EuAuAs (P63/mmc): calculated and measured properties

Net moment: calculated: PBEsol+U+SOC 2.319 μB/atom; DFT-PBEsol 2.33 μB/atom; SOGGA11 2.328 μB/atom; DFT (r2SCAN) 2.33 μB/atom; HISS 2.332 μB/atom; hybrid DFT (HSE06) 2.329 μB/atom | experiment: 2.167 μB (saturation moment per atom, in a saturating field, in the basal plane, 2 K, magnetisation isotherm); 2.4 μB (saturation moment per atom, in a saturating field, in the basal plane, 1.7 K, magnetisation isotherm)
Band gap: calculated: DFT-PBEsol 0.00 eV; SOGGA11 0.00 eV; DFT (r2SCAN) 0.00 eV; HISS 0.00 eV; hybrid DFT (HSE06) 0.00 eV; PBEsol+U+SOC 0.00 eV | experiment: 0 eV (metallic, no gap)
Lattice constant c: calculated: DFT-PBEsol 7.996 Å | experiment: 8.285 Å